{"formula": "HfWN2", "sg": "P-6m2", "case": "(11-20) surface, 8.8 Å film", "xc": "DFT-PBEsol", "average DOS within approximately ±0.2 eV of the Fermi level [states/eV per atom]": 0.468}
{"formula": "hexagonal Sr3CrN3", "sg": "P6_3/m", "case": "(0001) slab, 10.5 Å thick", "xc": "DFT-PBEsol", "remark": "doubtful", "computed lowest direct band-gap energy E_dir [eV]": 0.309}
{"formula": "3R-MoTe2", "sg": "R3m", "case": "sheet, 1 layer", "xc": "rev-vdW-DF2", "ionization potential [eV]": 5.07, "experiment": "MoTe2 (P63/mmc): ionisation energy = 4.9 eV ((0001) face, photoemission)"}
{"formula": "monoclinic SnSi3CGe3", "sg": "Cm", "xc": "PET-OMAD-S (machine-learned potential)", "ΔEf [eV/atom]": 0.15}
{"formula": "trigonal ZrSeTe", "sg": "P3m1", "case": "sheet, number of layers: 4", "xc": "BLYP", "average DOS within approximately ±0.2 eV of the Fermi level [states/eV per atom]": 0.242}
{"formula": "tetragonal AlIn2P2As", "sg": "I-4m2", "case": "germanium dopant on an arsenic site, site fraction 1/5", "xc": "DFT-PBEsol", "computed widest gap in the density of states around EF [eV]": 0.730, "computed occupied-unoccupied gap [eV]": 0.000}
{"formula": "rock-salt PbSe", "sg": "Fm-3m", "case": "S substituting for Se, 1 in 16", "xc": "DFT (LDA)", "computed widest gap in the density of states around EF [eV]": 0.277, "computed occupied-unoccupied gap [eV]": 0.277, "experiment": "undoped PbSe (Fm-3m): band gap = 0.26 eV (295 K, optical absorption edge)"}
{"formula": "orthorhombic NbMo2WSe8", "sg": "Pmm2", "xc": "r2SCAN+D3(BJ)", "atomic volume [Å³/atom]": 20.8}
{"formula": "CdTe", "xc": "PW91", "computed lowest direct band-gap energy E_dir [eV]": 0.714, "experiment": "band gap = 1.45 eV (bulk)"}
{"formula": "Ag2AlF5", "sg": "P4/mmm", "xc": "DFT-PBEsol", "static relative permittivity": 14.7}
{"formula": "hexagonal GeC", "sg": "P6_3/mmc", "case": "sheet, 1 layer thick", "xc": "HSE06@PBE", "electron affinity [eV]": 2.40}
{"formula": "trigonal Nb4WCN4", "sg": "P3m1", "case": "neutral oxygen at an interstitial site, simulation box of 40 atoms", "xc": "DFT (r2SCAN)", "max. displacement of host atoms [Å]": 0.707}